{"formula": "Tl2PdF3Br", "sg": "Amm2", "xc": "B1WC", "theoretical electronic band gap [eV]": 2.5}
{"formula": "Pb4Sn2S3Se3", "sg": "Cm", "case": "-0.5% biaxial strain in the (100) plane", "xc": "HSE", "theoretical electronic band gap [eV]": 0.6}
{"formula": "In3Al4P4As3", "sg": "R3m", "case": "pressurized to 3 GPa", "xc": "r²SCAN", "theoretical electronic band gap [eV]": 0.9}
{"formula": "FeBi2F8 (iron bismuth fluoride)", "sg": "C2/m", "case": "(001)-plane biaxial strain: +1.5%, cell clamped out of plane", "xc": "HSE", "theoretical electronic band gap [eV]": 3.2}
{"formula": "fluorite-type MgF2", "sg": "Fm-3m", "experiment": "MgF2 (P42/mnm): band gap = 12.4 eV (reflectance)", "xc": "DD-r²SCANH", "theoretical electronic band gap [eV]": 12.4}
{"formula": "LaSnO2Br", "sg": "Cm", "xc": "HSE", "theoretical electronic band gap [eV]": 3.2}
{"formula": "SrPbGe2O6", "sg": "Fm-3m", "xc": "HSE", "theoretical electronic band gap [eV]": 1.2}
{"formula": "ZnHg2S2Se", "sg": "C2", "xc": "r²SCAN", "theoretical electronic band gap [eV]": 1.3}
{"formula": "Cs4RbCuSb2 (cesium rubidium copper antimonide)", "sg": "R-3m", "case": "[1-100] axis strained by +2%, remaining dimensions unchanged", "xc": "HSE", "theoretical electronic band gap [eV]": 1.1}
{"formula": "MgSnSb2O8", "sg": "C2/m", "xc": "SCAN", "theoretical electronic band gap [eV]": 1.4}
{"formula": "KBi2NbO6 (potassium bismuth niobium oxide)", "sg": "R3", "xc": "LDA", "theoretical electronic band gap [eV]": 2.9}
{"formula": "NaCu2VS4 (sodium copper vanadium sulfide)", "sg": "P-42m", "case": "-1.2% uniaxial strain parallel to [110]", "xc": "PBEsol+DMFT", "theoretical electronic band gap [eV]": 1.1}